Simulation summary

Measurements on unstrained SiS2 (bulk chain structure of edge-sharing tetrahedra, Ibam) find a highest zone-centre phonon of 630 cm⁻¹ (Raman). When tetragonal silicon disulfide ((001) in-plane biaxial strain of +1.5%, no out-of-plane cell relaxation) is calculated with PBE+D3(BJ) (remark: without LO-TO splitting), the highest zone-center phonon frequency is 543 cm-1.
We ran MACE-MPA-0 (machine-learned potential) on Ba2PbSnO6 (barium lead tin oxide) [P4/mmm, no. 123] and found that its shear modulus (Hill average) is 65.27 GPa, its Young's modulus (Hill average) is 164.3 GPa, its elastic constant C11 is 214.6 GPa, its elastic constant C12 is 66.40 GPa, its elastic constant C13 is 61.42 GPa and its elastic constant C33 is 212.1 GPa.
When Rb2Ag2SiGeO6 [C2, no. 5] is calculated with HSE06, the computed smallest direct gap is 2.940 eV.
When cubic GeTe [Fm-3m] is calculated with PW91, the computed smallest direct gap is 0.318 eV.
When Zr3W3Al2C4 (zirconium tungsten aluminum carbide) [P3m1, no. 156] is calculated with PET-OMat-S (machine-learned potential), the formation energy is -0.45 eV/atom.
When the Hf-Re-Ga compound Hf6ReGa2 [P-62m, no. 189] is calculated with PET-OMat-S (machine-learned potential), the shear modulus (Hill average) is 39.48 GPa, the Young's modulus (Hill average) is 106.2 GPa, the elastic constant C11 is 159.1 GPa, the elastic constant C12 is 91.41 GPa, the elastic constant C13 is 100.7 GPa and the elastic constant C33 is 128.2 GPa.
We ran PBE on ScGaAl2N4 (scandium gallium aluminum nitride) [Cm, no. 8] (+2.4% isotropic strain within the (010) plane) and found that its energy relative to the unstrained cell is 13.60 meV/atom and its mean in-plane stress, positive in tension is 7.671 GPa.
When Sc5InN6 (scandium indium nitride) [P2/m, no. 10] is calculated with PBE, the lattice constant a is 5.567 Å, the lattice constant b is 3.219 Å, the lattice constant c is 7.863 Å, the density is 4.993 g/cm³, the mean distance to the nearest neighbour is 2.246 Å and the β of the conventional cell is 90.29 °.
We ran MACE-MPA-0 (machine-learned potential) on HfSi3C4 [P-4m2, no. 115] (remark: doubtful: the cell is unstable against strain in DFT) and found that its elastic constant C44 is 12.39 GPa, its Poisson's ratio (Hill average) is 0.397, its longitudinal speed of sound in a polycrystal is 6.472 km/s, its transverse speed of sound in a polycrystal is 2.675 km/s and its elastic Debye temperature is 395.6 K.
When Si0.5Ge0.5 (diamond-type random alloy, Fd-3m) is measured, the highest zone-centre phonon is 490 cm⁻¹ (film, 300 K, Raman scattering). We ran LDA on SiGe [P-3m1] (-1.5% uniaxial strain along [0001]) (remark: without LO-TO splitting) and found that its highest zone-center phonon frequency is 497 cm-1.
We ran r2SCAN on TaNb2C3 (tantalum niobium carbide) [Immm, no. 71] (at the lattice parameters of TaNb2N3) and found that its density of states within about 0.2 eV of the Fermi level is 0.303 states/eV per atom.
We ran r2SCAN on diopside (calcium magnesium metasilicate) [C2/c, no. 15] and found that its computed band gap is 5.93 eV.